Simulation summary

| Crystal | Symmetry | Case | Functional | Remark | Result | expt. |
|---|---|---|---|---|---|---|
| alpha-ZrSi | Pnma | under -0.75% of biaxial strain in the (010) plane | r2SCAN | - | average DOS within approximately ±0.4 eV of the Fermi level 0.288 states/eV per atom | - |
| ordered Cd0.5Hg0.5S | Cm, No. 8 | - | Stillinger-Weber (force field) | - | volume 25.0 Å3/atom | - |
| ordered Al0.5Ga1.5NP | P3m1, No. 156 | neutral missing P atom (next to 3 Al and 1 Ga), +2.4% biaxial (0001) strain, 32-atom supercell, elemental reference states | LDA | doubtful: it includes the strain energy of another functional's geometry | formation energy E_f 2.77 eV | - |
| ZnSnBr6 | - | isolated sheet | PBE+D3(BJ) | - | electron affinity (EA) 5.14 eV | - |
| (100)-oriented PtNi2 surface | Immm, No. 71 | thickness t = 4.0 Å | PBE | - | E_vac − E_F 4.76 eV | - |
| ordered In0.5Al0.5P0.5Sb0.5 | R3m, No. 160 | neutral missing In atom, calculated in a cell of 28 atoms | WC | doubtful: the moment doesn't fit the electron count, so bands are partly filled on this k-mesh | net spin magnetic moment per cell 1.683 μ_B; maximum site-projected spin moment 0.455 μ_B | - |
| LaCoTe | F-43m, No. 216 | - | PBE | - | a-axis length 6.548 Å; D_calc 7.699 g/cm^3; mean nearest-neighbour (NN) spacing 2.835 Å; average distance between La and its 4 nearest neighbours 2.835 Å | - |
| disodium selenate | Fddd, No. 70 | neutral missing Se atom, calculated in a cell of 28 atoms | PBE | - | net spin magnetic moment per cell 6 μ_B | - |
| orthorhombic cobalt ditelluride | - | - | PBE | - | spin polarization near the Fermi level -5.98 %; maximum site-projected spin moment 0.624 μ_B | - |
| Ni2Al5 | P6_3/mmc, No. 194 | - | LDA | - | average DOS within approximately ±0.4 eV of the Fermi level 0.354 states/eV per atom | - |
| Na3LiI4 | P-43m | - | PBEsol | - | a-axis length 6.876 Å | - |
| (11-20)-oriented LuThAl6 surface | P-6m2, No. 187 | thickness t = 12.6 Å | PBEsol | - | surface formation energy 1.48 J m-2 | - |
| ordered Si0.5Ge0.5 | Ama2, No. 40 | neutral missing Ge atom (next to 3 Ge and 1 Si), Ge-rich environment, 32 atoms per supercell | PET-MAD-S 1.6 (machine-learned potential) | - | formation energy E_f 3.06 eV | - |
| BeCdSn2P4 | I-4, No. 82 | - | PBE | - | longitudinal sound velocity v_l (polycrystalline) 5.137 km/s; aggregate shear-wave velocity V_S 2.939 km/s; Debye temperature from elastic constants 342.0 K | - |
| LiZnP | F-43m | - | PET-OMAD-S (machine-learned potential) | - | volume 15.2 Å3/atom | volume = 16.08 Å³/atom (diffraction) |
| Ti | P6/mmm | (0001) surface, 12.1 Å film | PBEsol | - | average DOS within approximately ±0.2 eV of the Fermi level 0.966 states/eV per atom | - |